Experiment gives BiCuP2Se6 (P-31c) a band gap of 1.2 eV (powder, 295 K, diffuse reflectance). BiCuP₂Se₆ (P3̄1c, trigonal) was studied in HSE06, where its calculated minimum direct band gap equals 1.75 eV.